Calculations on Na3NdBi [P4/nmm] with BEEF-vdW (remark: 4f moments left out) yield a net magnetic moment of 0.0 μB per atom.
Calculations on monoclinic Na2MgSnS4 [P2/m] with r²SCAN+rVV10 with independent particles and HSE06's gap, at long wavelengths yield a long-wave birefringence by independent particles of 0.133 and a long-wave refractive index by independent particles of 2.32.
With DFT (PBEsol), we obtain for tetragonal LaAg8Al4 [I4/mcm] a volume of 18 Å³ per atom.
With r²SCAN+rVV10, we obtain for the (10-17) surface of rhombohedral Bi4PtTe3 [R3m] a surface energy of 0.3 J/m².
Calculations on Sc4TiN4 [I4/m] with DFT (r2SCAN) yield a bulk modulus of 177 GPa.
With r²SCAN, for the best-conducting or the mean polarisation, we obtain for cubic Ta3SiN4 [Pm-3m] (remark: above a zero of ε1 at 5.00 eV that is too damped to count) an energy of the lowest plasmon for the best-conducting or the mean polarisation of 21.76 eV.
Calculations on Li3MgUO4N [Cm] with DFT (r2SCAN) yield a highest vibration at Γ, without the longitudinal shift of 678 cm⁻¹, a share of the strongest infrared line in the strength of all of 39 %, a strength of the strongest infrared line of 4243 km/mol per formula unit, a strength per volume of all the infrared lines of 106.08 km/mol per Å³ and a frequency of the strongest infrared line of 553 cm⁻¹.
With DFT (r2SCAN), we obtain for the (113) surface of Ta5Al3 [P-4m2] a work function of 4.5 eV.
Calculations on orthorhombic Be2BO2(BO3) [Ima2] with TASK yield a calculated excess of the least direct gap over the band gap in TASK of 0.22 eV.
Calculations on rutile tin dioxide [P42/mnm] with DFT (r2SCAN) yield a formation energy of -1.9 eV per atom. Experimentally, it has a formation enthalpy of -581 kJ/mol (tetragonal, 293 K).
Calculations on rhombohedral SrAgAl4Si2 [R-3m] (spin-orbit: if heavy) with DFT (r2SCAN) yield a phonon-limited resistivity at 300 K along the best direction of 19.51 μΩ cm, a ratio of the highest to the lowest resistivity by direction of 2.37, a phonon-limited resistivity at 77 K by Ziman's formula in r2SCAN, with any correction for spin-orbit coupling of 3.06 μΩ cm, a rise of the phonon-limited resistivity with temperature at 300 K in r2SCAN, with any correction for spin-orbit coupling of 0.383 % per K, a Drude lifetime of the electrons at 300 K in r2SCAN, with any correction for spin-orbit coupling of 16.9 fs and a plasma energy in r2SCAN, with any correction for spin-orbit coupling of 3.46 eV.
With DFT (r2SCAN), we obtain for FeNiAs6 [Pn-3] a shear modulus of 90 GPa and a Young's modulus of 216 GPa.
With hybrid DFT (HSE06), we obtain for Li6MgU2O7N2 [C2/m] a calculated band gap of 3.0 eV.
Calculations on Ta2O3N [Pn-3m] with DFT (r2SCAN) yield a root-mean-square Fermi velocity of 2.34 10⁵ m/s, a plasma frequency along a of 2.64 eV, a plasma frequency along b of 2.64 eV and a plasma frequency along c of 2.64 eV.
Calculations on monoclinic silver diphosphide [P21/c] (temperature: 300) with Boltzmann equation in r²SCAN yield a mean lattice thermal conductivity at 300 K by the Boltzmann equation in r2SCAN of 1.23 W/(m K), a lattice thermal conductivity in its worst direction at 300 K by the Boltzmann equation in r2SCAN of 0.97 W/(m K), a ratio of the best direction's lattice thermal conductivity to the worst's at 300 K by the Boltzmann equation in r2SCAN of 1.64, a mean width of the phonons, as a share of their frequency, at 300 K by the Boltzmann equation in r2SCAN of 3.10 % and a share of the lattice thermal conductivity that is tunnelling between modes at 300 K by the Boltzmann equation in r2SCAN of 10.00 %. When it is measured, the thermal conductivity is 1.2 W/(m K) (polycrystal, 295 K, less the electrons' part, lattice part of the measured thermal conductivity).
Calculations on tetragonal Y5Ir2Bi [I4/mcm] (compare: mixture) with RPBE against the same mixture relaxed again yield an energy in RPBE above the mixture of its competing phases of 20 meV per atom.
Calculations on orthorhombic Ge3O3N2 [Cmc21] (wavelength: 248, thickness: 2000, diameter: 50, bias: 3, gap: HSE06, bands: semilocal) with a photodiode's simulation (drift-diffusion, with HSE06's gap and AMSET on r²SCAN's bands) yield a photodiode bandwidth of 5.46 GHz, a quantum efficiency at 248 nm of 100 %, a bandwidth-efficiency product of 5.46 GHz and a saturation current density of 623.2 A/cm².
With r²SCAN+rVV10, we obtain for monoclinic arsenic triselenide [C2/m] a lattice thermal conductivity in its best direction at 300 K by the Boltzmann equation in r2SCAN of 2.41 W/(m K).
Calculations on cubic CaY2O4 [Fd-3m] with DFT (r2SCAN) yield a shear modulus of 49 GPa and a Young's modulus of 131 GPa.
With r²SCAN with independent particles and HSE06's gap, at 589 nm, we obtain for CaTa2O6 [P-31m] (gap: HSE06, wavelength: 589, thickness: 500) a refractive index at 589 nm, if that lies below the direct gap of 2.02 and a birefringence at 589 nm, if that lies below the direct gap of 0.146.
Calculations on rhombohedral CsNaSn2Sb2 [R3m] with r²SCAN+rVV10 yield a bulk modulus of 26 GPa.
Calculations on trigonal ZrNb2C3 [P-3m1] with DFT (r2SCAN) yield a bulk modulus of 284 GPa.
Calculations on BaMn2OTe2 [Imm2] with harmonic phonons (r²SCAN+rVV10, with PBEsol+U's Born charges) yield a lowest optical phonon at Γ (negative if imaginary) by r2SCAN of 65 cm⁻¹, a highest phonon at Γ without the LO shift by r2SCAN of 590 cm⁻¹, a lowest phonon among the waves that double the cell (negative if imaginary) by r2SCAN of 39 cm⁻¹, a most imaginary phonon (negative, or 0 if there is none) by r2SCAN of 0 cm⁻¹, a top of the phonon spectrum by r2SCAN of 632 cm⁻¹ and a mean phonon frequency by r2SCAN of 166 cm⁻¹.
Calculations on tetragonal ZnAl2SnAs4 [I-4] (carriers: electrons) with a model fitted to full electron-phonon transport (PBEsol, on bands fitted to HSE06's, with spin-orbit coupling) (remark: not converged) yield a peak power factor with electrons of 43 μW/(cm K²).